SiC in P-4m2, +1% biaxial strain in the (001) plane by r²SCAN → strain normal to the (001) plane -0.728 %
ordered Ge0.5Sn0.5S0.5Te0.5 in R3m, No. 160 by r²SCAN → volume 27 Å³ per atom
NbS in P-6m2, No. 187, (10-10) plane strained biaxially by -2% by HSE → volume 15 Å³ per atom [observed: unstrained NbS (P-6m2): volume 15.55 Å³/atom (diffraction)]
Y2Pt3PdZn2 in P3m1, No. 156 by PET-OMAD-S (machine-learned potential) → volume 18 Å³ per atom
Hf2Ti2Si3 in C2/m, No. 12 by WC (remark: doubtful: it includes the strain energy of another functional's geometry) → formation energy -0.6 eV per atom
Zr2TiS3Se3 in R3, No. 146, uniaxial strain ε = +1% along [11-20] by HSE06+D3 → calculated smallest direct gap 1.472 eV, energy relative to the unstrained cell 0.773 meV/atom, uniaxial stress, positive in tension 1.189 GPa
PdSe2Br6 in P-1, No. 2 by r2SCAN+D3(BJ) → formation energy -0.4 eV per atom
Cr2PtPdNi2 in P4/mmm, No. 123 by PBEsol+DMFT (remark: not the ground state) → largest lasting moment of a d shell in the paramagnet 1.692 μB, largest instantaneous moment of a d shell 2.689 μB, mass enhancement of the quasiparticles 2.486
La3Co2NiSn3 in P-62m, No. 189 by r²SCAN → bulk modulus 88 GPa
C4H8N10O8 in P-1, No. 2 by LDA (remark: doubtful) → mean electron effective mass 4.52 electron masses
TiSi2-type RuAl2, uniaxial strain ε = +1.2% along [010] by GGA-PBEsol → energy relative to the unstrained cell 1.832 meV/atom, uniaxial stress, positive in tension 3.514 GPa
ordered Mg0.2Cd0.8S0.6Te0.4 in R3m, No. 160, lattice fixed to that of MgZn4S3Te2 by r²SCAN → mean distance to the nearest neighbour 2.462 Å, mean distance from the Cd site to its 4 nearest neighbours 2.480 Å